Q: What does HSE06 hybrid DFT give for Pb4GeTe5 (#166)?
A: The theoretical direct band gap is 0.97 eV.

Q: What does r²SCAN+U give for CrSiO3(OH) (#6)?
A: The theoretical direct band gap is 3.65 eV.

Q: What does HSE06 hybrid DFT give for Cu3PS4 (#186)?
A: The theoretical direct band gap is 1.76 eV.

Q: What does r2SCAN meta-GGA give for SrEuF4 (#123)?
A: The theoretical direct band gap is 0.31 eV.

Task: estimate the r²SCANh result for SrY2Al2O7 (#139).
Answer: theoretical direct band gap 5.73 eV, theoretical density 5.42 g cm⁻³ and ΔE vs. competing phases -1 meV atom⁻¹

Q: What does HSE06 hybrid DFT give for Ag2Se (Pnma)?
A: The theoretical direct band gap is 0.37 eV.
Experimentally, Ag2Se (P212121) has a band gap of 0.2 eV (polycrystal).

Q: What does HSE06 hybrid DFT give for LiFeAs (#129)?
A: The theoretical direct band gap is 1.02 eV.

Q: What does r2SCAN meta-GGA give for CdNpF6 (#11)?
A: The theoretical direct band gap is 1.59 eV.

Q: What does r²SCAN+rVV10 give for La4Cu2Fe2O11 (Pm)?
A: The theoretical direct band gap is 0.91 eV.

Q: What does HSE06 hybrid DFT give for AgCuBr2 (P-42m)?
A: The theoretical direct band gap is 2.23 eV.

Q: What does HSE06 hybrid DFT give for BaPb2MgF8 (#123)?
A: The theoretical direct band gap is 6.23 eV, the theoretical density is 6.64 g cm⁻³ and the ΔE vs. competing phases is 58 meV atom⁻¹.

Q: What does HSE06 hybrid DFT give for ThNF (#62)?
A: The theoretical direct band gap is 4.53 eV, the theoretical density is 9.54 g cm⁻³ and the ΔE vs. competing phases is 46 meV atom⁻¹.
When ThNF (R-3m) is measured, the band gap is 3.0 eV (approximate experimental value).